Calculated properties

[r²SCAN+D3(BJ)] monoclinic NbPtSn2Te8 in P2/m, No. 10: density ρ = 7.182 g/cm^3, mean distance to the closest neighbouring atom = 2.776 Å, cell parameter a = 6.093 Å, lattice constant b = 8.085 Å, lattice constant c = 7.258 Å, conventional unit-cell parameter β = 90.43 °
[DFT-r2SCAN] monoclinic CoRh5Sn4Y4 in Pm, No. 6, on the lattice of Sc4CoRh5Sn4 (remark: doubtful: the average over energy may be far from the value at the Fermi level itself, and can even change the other way): near-Fermi-level density of states (DOS, window half-width ≈ 0.4 eV) = 0.511 states/eV per atom
[SevenNet-0 (machine-learned potential)] trigonal Co5Ni3Pt2 in P3m1, No. 156, at 5 GPa: average volume per atom = 12 Å³/atom
[DFT-PBEsol] monoclinic CrN5Ti2Zr2 in Cm, No. 8, spins up-up-down: cell parameter a = 5.321 Å, lattice constant b = 3.071 Å, lattice constant c = 12.50 Å, density ρ = 6.574 g/cm^3, mean distance to the closest neighbouring atom = 2.138 Å
[SCAN0] AlBrI2 in P-1, at 4 GPa: calculated electronic band gap = 4.4 eV
[DFT (LDA)] orthorhombic BaIn5Ir2 in Immm, No. 71: calculated electronic band gap = 0.0 eV
[MACE-MPA-0 (machine-learned potential)] rhombohedral AlAs2B5N4 in R3, No. 146: elastic modulus C44 = 44.82 GPa, ν_VRH = 0.300, longitudinal sound velocity v_l (polycrystalline) = 7.330 km s⁻¹, polycrystalline transverse sound velocity = 3.918 km s⁻¹, Θ_D (elastic) = 600.9 K
[rVV10] trigonal Sb5ScTe9 in P3m1, No. 156: G_H = 19.63 GPa, VRH-averaged elastic modulus E = 49.44 GPa, elastic modulus C11 = 69.25 GPa, elastic modulus C12 = 20.15 GPa, elastic modulus C13 = 22.75 GPa
[DFT-r2SCAN] rhombohedral C3Ge4HfSi6 in R3m, No. 160: near-Fermi-level density of states (DOS, window half-width ≈ 0.4 eV) = 0.170 states/eV per atom
[DFT-r2SCAN] tetragonal AlAs5Ga4 in I-4, No. 82, +1.5% biaxial strain in the (001) plane: cell parameter a = 9.099 Å, lattice constant c = 5.594 Å, density ρ = 4.880 g/cm^3, mean distance to the closest neighbouring atom = 2.467 Å, minimum first-shell coordination distance d_min of Al = 2.467 Å, longest Al bond length in the first coordination shell = 2.467 Å
[DFT (LDA)] β-HgS in F-43m, -2.4% uniaxial strain along [111]: average volume per atom = 24 Å³/atom; vs experiment: unstrained HgS (F-43m): volume 25.05 Å³/atom (diffraction)
[RS-DDH] tetragonal BeMnS2 in I-42d, No. 122: onset energy of strong light absorption (abs. coeff. 10/μm) = 4.170 eV, spectral reflectance at 589 nm = 16.38 %, refractive index at a wavelength of 589 nm = 2.360, k (589 nm) = 0.000, refractive index at a wavelength of 193 nm = 2.888, k (193 nm) = 0.794